PBEsol gives strontium plumbate (SrPbO$_{3}$) (I4/mcm, No. 140) a volume of 14.7 Å³/atom. In experiments on SrPbO3 (Pnma), the volume is 14.54 Å³/atom (diffraction).
rVV10 predicts that Na2OsCl6 (R-3) has a volume of 23.4 Å³/atom.
PBEsol predicts that ordered In$_{0.25}$Al$_{0.75}$P$_{0.75}$Sb$_{0.25}$ (Pmm2, No. 25) (uniaxially strained by -1% along [001]) has a volume of 23.6 Å³/atom.
r2SCAN gives ordered Mg$_{0.6}$Hg$_{0.4}$S$_{0.2}$Te$_{0.8}$ (R3m, No. 160) (uniaxially strained by +3% along [1$\bar{1}$00]) a volume of 32.5 Å³/atom.
rVV10 gives Mg3LaZr2 (P4/mmm) a volume of 24.6 Å³/atom.
r2SCAN predicts that AuCu$_{2}$In$_{2}$NiZr$_{2}$ (P$\bar{4}$m2, No. 115) has a volume of 16.9 Å³/atom.
r2SCAN gives C$_{8}$NbSi$_{3}$W$_{4}$ (P3m1, No. 156) a volume of 12.1 Å³/atom.
EAM (force field) gives AgFePt$_{2}$ (P4/mmm, No. 123) a volume of 14.2 Å³/atom.
r²SCAN+SOC gives CoGa$_{5}$U (P4/mmm, No. 123) (uniaxially strained by +3% along [001]) a volume of 17.0 Å³/atom. Measurements on unstrained CoGa5U (P4/mmm) find a volume of 17.24 Å³/atom (diffraction).
r2SCAN gives strontium trisulfide (SrS$_{3}$) (Aea2, No. 41) (+1.2% biaxial strain parallel to (001)) a volume of 25.5 Å³/atom.
MACE-MPA-0 (machine-learned potential) gives Al$_{7}$Co$_{2}$Cu$_{2}$Ni$_{3}$ (Amm2, No. 38) (-1% biaxial strain parallel to (010)) a volume of 12.0 Å³/atom.
r²SCAN+rVV10 predicts that C3H3BrN2O3 (P21/m) has a volume of 11.4 Å³/atom.
PBEsol gives LiScPdGe (P-43m) (-1.5% biaxial strain in the (111) plane) a volume of 15.7 Å³/atom.
PBEsol predicts that Al$_{3}$Co$_{3}$NbTa (P4mm, No. 99) (+2% biaxial strain parallel to (001)) has a volume of 13.8 Å³/atom.
r2SCAN gives Ca3Y (Cmmm) (at 8 GPa) a volume of 30.7 Å³/atom.
MACE-MPA-0 (machine-learned potential) predicts that Ni$_{4}$Sc$_{3}$Zn$_{2}$ (C2/m, No. 12) has a volume of 15.0 Å³/atom.